First-principles data

RuTiSb [F-43m], on the lattice of TiNiSb by PBEsol → mean NN distance 2.543 Å, mean distance d_avg of the 8 nearest atoms from the Ru site 2.543 Å
ordered Zr0.25Ti0.75N [C2/m], +1.5% uniaxial strain along [001] by WC → DOS near EF (about ±0.2 eV) 0.403 states/eV per atom, strain energy 2.668 meV per atom, tension-positive uniaxial stress 5.659 GPa
Pt2Co3Fe5 [R-3m] by PBE → magnetic moment per atom 2.09 μB/atom
B1 InN by GFN1-xTB (tight binding) → Hill-averaged shear modulus GH 73.04 GPa, Hill Young's modulus EH 183.7 GPa, c11 292.4 GPa, c12 42.86 GPa, c44 50.25 GPa
Mn2SSe [C2/m], -0.8% uniaxial strain along [001] by PBEsol → magnetic moment per atom 0.00 μB/atom
FeNbSb half-Heusler by LDA (remark: without LO-TO splitting) → highest Γ-point phonon frequency 275 cm⁻¹
MoSnS4 [Cm], +1.6% uniaxial strain along [010] by PBE+D3(BJ) → calculated E_gap 0.00 eV
AuBr [P63mc] by PBE+D3(BJ) → unit-cell edge length a 3.950 Å, cell parameter along the c axis 8.165 Å
AlCrTiC [P-3m1], +2% biaxial strain in the (0001) plane by PET-MAD-S 1.6 (machine-learned potential) → atomic volume 12.7 Å^3/atom
hexagonal GaN, -1.5% uniaxial strain along [0001] by HSE06@PBE → calculated E_gap 3.25 eV; vs lab value: unstrained GaN (P63mc): band gap 3.45 eV (298 K, direct)
AlIn2N3 [I-4m2], on the lattice of Ga2AlN3 by PBEsol → calculated E_gap 1.03 eV
W2MoGe2Si4 [Cm] by PBEsol → enthalpy of formation -0.32 eV/atom
Cr4HfPb5O15 [Cmm2] by PBE+U → atomic volume 13.1 Å^3/atom
NiCo6Fe2Si3 [I4/mmm] by r2SCAN → DOS near EF (about ±0.4 eV) 0.425 states/eV per atom, spin polarization near the Fermi level -23.91 %, largest local magnetic moment (spin contribution) 3.004 μB
smithsonite (ZnCO3) [R-3c], -3% biaxial strain in the (10-10) plane by PET-OMat-S (machine-learned potential) → atomic volume 9.5 Å^3/atom; vs lab value: unstrained ZnCO3 (R-3c): volume 9.39 Å³/atom (diffraction)
SnS2, sheet, +3% biaxial strain in its plane by PBEsol → strain energy 18.19 meV per atom, average in-plane stress σ2D (+ tensile, − compressive) 2.409 N/m
B1-MoN [Fm-3m] by PBE+SOC → DOS near EF (about ±0.2 eV) 0.842 states/eV per atom
NbTa5C3 [Cm] by optB88-vdW → DOS near EF (about ±0.2 eV) 0.246 states/eV per atom
InBPSb [R3m], on the lattice of InBPAs by PET-OMat-S+D3(BJ) (machine-learned potential) → Hill-averaged shear modulus GH 40.62 GPa, Hill Young's modulus EH 109.3 GPa, c11 181.9 GPa, c12 73.49 GPa, c13 79.92 GPa, c33 242.1 GPa
ordered Zr0.6Ti0.4O2 [C2/m] by MACE-MPA-0 (machine-learned potential) (remark: without LO-TO splitting) → highest Γ-point phonon frequency 699 cm⁻¹
SnCs2Cl3I3 [R3m] by PBEsol → mh* (harmonic average over directions) 0.583 m₀
TiTa2C3 [P-3m1] by PBE → atomic volume 10.9 Å^3/atom
PdPtCo2 [Pmmm], -0.75% biaxial strain in the (001) plane by PBEsol → magnetic moment per atom 1.09 μB/atom
FePt2Li [P4/mmm] by WC (remark: not the ground state) → DOS near EF (about ±0.2 eV) 0.751 states/eV per atom, Fermi-surface average of vF 3.620 10⁵ m/s, spin polarization near the Fermi level -50.87 %, largest local magnetic moment (spin contribution) 3.145 μB